r²SCAN run on Cu3AsS2Se2 in No. 5 finished: formation energy from the elements = -0.25 eV/atom
r2SCAN+D3(BJ) run on arsenic triselenide in No. 164 finished: formation energy from the elements = -0.10 eV/atom; vs measured: As2Se3 (P21/c): formation enthalpy -0.1785 eV/atom (powder, 298.15 K, fluorine combustion calorimetry)
r²SCAN run on Pb2Ge3 in No. 160 finished: mass per unit volume = 6.979 g/cm3, mean distance to the closest neighbouring atom = 2.615 Å, lattice constant a = 4.388 Å, lattice constant c = 54.14 Å, average Pb-site bond length (4 nearest neighbors) = 2.755 Å
MACE-MPA-0 (machine-learned potential) run on Nb4Rh4Ga2BiSb in I-4 finished: Hill shear modulus = 62.69 GPa, aggregate Young's modulus Y (VRH) = 166.4 GPa, C11 = 227.8 GPa, C12 = 124.9 GPa, C13 = 124.2 GPa, C33 = 241.3 GPa
r2SCAN+rVV10 run on MnGe2SeTe2 in No. 156 (remark: not the ground state) finished: max. atomic spin moment ms = 4.493 μ_B
DFT-LDA run on InGaTe3 in No. 11 finished: frequency of the lowest Γ-point optical mode (negative values denote imaginary frequencies) = 28.03 cm^-1
r²SCAN run on Cs2Ba2AsSb in P4mm finished: lattice constant a = 5.852 Å, lattice constant c = 8.677 Å, mass per unit volume = 4.120 g/cm3, mean distance to the closest neighbouring atom = 3.462 Å, shortest Cs nearest-neighbour distance = 3.686 Å, longest Cs–neighbour distance in the first coordination sphere = 3.694 Å
EAM (force field) run on Ti4TaAg3 in P4/mmm finished: frequency of the lowest Γ-point optical mode (negative values denote imaginary frequencies) = 41.26 cm^-1
HSE run on trirutile zinc tantalate, +1.5% uniaxial strain parallel to [001] finished: calculated VBM–CBM gap = 4.45 eV; vs measured: unstrained ZnTa2O6 (Pbcn): band gap 4.36 eV
MACE-MPA-0 (machine-learned potential) run on CoPdAg2In in No. 156 finished: volume per atom = 18.7 Å³/atom
r2SCAN+D3(BJ) run on Al4PAs2Sb in No. 115, keeping the Ga4PAs2Sb lattice finished: calculated VBM–CBM gap = 1.30 eV
HSE run on GaAlN2 in P4/mmm, -1% biaxial strain in the (100) plane finished: calculated smallest direct gap = 3.697 eV
GGA-PBEsol run on ZrAgGa2 in P4/mmm, at 6 GPa finished: near-Fermi-level density of states (DOS, window half-width ≈ 0.2 eV) = 0.341 states/eV per atom, mean Fermi speed = 6.423 10⁵ m/s
r²SCAN run on Co2Ni3Ru3 in No. 71 finished: mass per unit volume = 10.49 g/cm3, mean distance to the closest neighbouring atom = 2.512 Å, lattice constant a = 3.630 Å, length of lattice vector b = 3.646 Å, lattice constant c = 14.28 Å, mean nearest-neighbour (NN) distance of nickel for a coordination number of 12 = 2.562 Å
PBEsol on HSE06 bands+SOC run on Zr2N2O in No. 139 finished: orientation-averaged electron mobility at room temperature = 188.2 cm²/(V s), 300 K electron mobility parallel to the basal plane = 281.3 cm²/(V s), μe along c at room temperature = 1.982 cm²/(V s), mean electron mobility in the plane of strain at room temperature = 281.3 cm²/(V s), electron mobility μe normal to the strain plane at room temperature = 1.982 cm²/(V s), direction-averaged hole drift mobility at room temperature = 72.09 cm²/(V s)
r2SCAN+D3(BJ) run on beryllium sulfide in No. 164, biaxially strained by -2% in the (0001) plane finished: volume per atom = 15.1 Å³/atom
SevenNet-l3i5 (machine-learned potential) run on Rb2OsO2F4 in C2/m finished: volume per atom = 17.3 Å³/atom
r²SCAN run on Au2CdPbS2Se2 in No. 42 finished: volume per atom = 26.7 Å³/atom
GGA-PBEsol run on lead chloride in No. 11 finished: average ε∞ = 4.481, long-wavelength index of refraction (isotropic average) = 2.117; vs measured: PbCl2 (Pnma): electronic permittivity 4.5 (square of refractive index); PbCl2 (cotunnite, Pnma): refractive index 2.199 (at 589 nm)
GGA-PBEsol run on Ge5Si in No. 164 (remark: doubtful) finished: phonon thermal conductivity along the c-axis at room temperature = 24.27 W/mK
GGA-PBEsol run on Be2Zn3S2Te3 in R3m (remark: doubtful) finished: static εr = 10.8
GGA-PBEsol run on ScAl2CNO in No. 166, +1.5% uniaxial strain parallel to [11-20] finished: volume per atom = 11.2 Å³/atom
PET-OMAD-S (machine-learned potential) run on Ca3Zn2Ga in P4/mmm (remark: without LO-TO splitting) finished: highest phonon wavenumber at q = 0 (without LO–TO splitting) = 179 cm^-1
GGA-PBEsol run on Ge3As4 in No. 220, keeping the Zr3As4 lattice finished: near-Fermi-level density of states (DOS, window half-width ≈ 0.4 eV) = 0.456 states/eV per atom